First-principles data

compound & symmetry & system & theory & remark & result & experiment \\
\hline
RbScSnO4 & Pm & - & r²SCAN & - & volume 16.8 A^3/atom & - \\
Hf3Zr5O15 & P1 & - & DD-r2SCANH with spin-orbit coupling & - & bandgap difference (lowest direct − fundamental, DD-r2SCANH) 0.14 eV & - \\
GeSi2O6 (11-1) surface & C2/c & - & r2SCAN+rVV10 & - & γ_surf 0.80 J m⁻² & - \\
antiperovskite Fe3InN (100) surface & - & - & r²SCAN & - & γ_surf 1.25 J m⁻² & - \\
Zr2TiNi2 (221) surface & Pnnm & NSP calculation & r²SCAN & - & γ_surf 1.89 J m⁻² & - \\
CoScCrO4 & Imma & (110) surface & r²SCAN & - & valence band maximum below the vacuum level 3.94 eV & - \\
nine-layer rhombohedral BaRuO3 & - & - & PBEsol & - & volume 13.4 A^3/atom & volume 13.78 Å³/atom (diffraction) \\
HgCd2S3 & Cc & - & r2SCAN+rVV10 & - & shear modulus G 15 GPa; Young modulus 42 GPa & - \\
CdGaAlSnP4 & I-4 & - & HSE06 & - & calculated direct gap Eg^dir 1.67 eV; bandgap calculated with spin–orbit coupling (SOC) 1.64 eV; density 4.12 g cm⁻³; energy above the lowest-energy combination of other phases 19 meV/atom & - \\
BeScAlO4 & Pnma & - & HSE06 & - & calculated direct gap Eg^dir 5.44 eV & - \\
MnTi2N3 & P-3m1 & - & r²SCAN & - & percentage of the positive CTE contribution offset by negative-Grüneisen modes at 300 K (r2SCAN) 0.00 % & - \\
Ni7Ge3 (010) surface & Cmmm & - & r²SCAN & on (010), O next to Ge and Ni, H to Ni & r2SCAN energy of H2O fragments coadsorbed on neighboring sites -0.36 eV & - \\
Sr2HfO4 & Pbca & - & r²SCAN & - & volume 15.2 A^3/atom & - \\
ZrCo & Cmcm & - & r²SCAN & - & largest atomic magnetic moment 0.98 μB; μ_0M_s 0.00 T; magnitude of the spin polarization at the Fermi level 0.00 %; E(lowest non-FM order) − E(FM) -48 meV per magnetic atom & - \\
PbZn31Te32 & P-43m & - & r2SCAN+rVV10 & - & formation energy -0.51 eV per atom & - \\
D022 HfGa3 (100) surface & I4/mmm & - & r²SCAN & - & E_vac − EF 4.27 eV & - \\
Ba2Ac3AsS4 (001) surface & I4/mmm & - & r²SCAN & - & E_vac − EF 1.22 eV & - \\
GeSi3O8 (010) surface & Cc & - & r²SCAN & - & valence band maximum below the vacuum level 7.10 eV & - \\
Mg2ReN3 & C2/c & - & a learned potential, on a structure that the potential relaxed and DFT didn't & - & mean atomic volume of the structure optimised with a machine-learned potential and not with DFT 9.65 A^3/atom; formation energy from a machine-learning potential on its own relaxed structure without DFT relaxation -0.516 eV per atom; MLIP energy above competing phases (MLIP-relaxed structure, no DFT relaxation) 56 meV/atom & - \\
Lu2HfS5 & P-1 & - & r2SCAN+D4 & - & density 6.07 g cm⁻³; energy above the lowest-energy combination of other phases 24 meV/atom & - \\
Cd4S7 & R3 & - & r²SCAN & - & shear modulus G 20 GPa; Young modulus 53 GPa & - \\
PbZrO4 & P2/c & - & HSE06 & - & calculated direct gap Eg^dir 3.43 eV & - \\
AcN2 & P3121 & - & r²SCAN & - & formation energy -0.93 eV per atom & - \\
Cs4GeTe4 & P-43n & - & r2SCAN+rVV10 & - & bulk modulus K 14 GPa & - \\
SnSe5 & C2/m & - & r2SCAN+rVV10 & - & volume 25.3 A^3/atom & - \\
K2LaTh5O11N & P-3m1 & - & HSE06 & - & formation energy -3.32 eV per atom & - \\
Cu3PaTe4 & P-43m & - & r2SCAN+rVV10 & - & density 6.88 g cm⁻³; energy above the lowest-energy combination of other phases 218 meV/atom; energy of cohesion 3.91 eV per atom & - \\
Si4B4O7N4H2 & P-1 & - & r²SCAN & - & shear modulus G 29 GPa; Young modulus 71 GPa & - \\
LiNi2Al & Fm-3m & - & r²SCAN & - & shear modulus G 62 GPa; Young modulus 161 GPa & - \\
Er2Pt9Ga3 & Cmcm & - & r²SCAN & 4f moments left out & net spin moment 0.00 μ_B/atom & - \\
WSb2O8 & Cmcm & - & r2SCAN+rVV10 & - & density 6.18 g cm⁻³; energy of cohesion 5.02 eV per atom & - \\
La4Y2O9 (20-1) surface & C2/m & - & DD-RSH-CAM, as a correction to r2SCAN & - & IP (DD-RSH-CAM) 7.40 eV; DD-RSH-CAM electron affinity 1.22 eV & - \\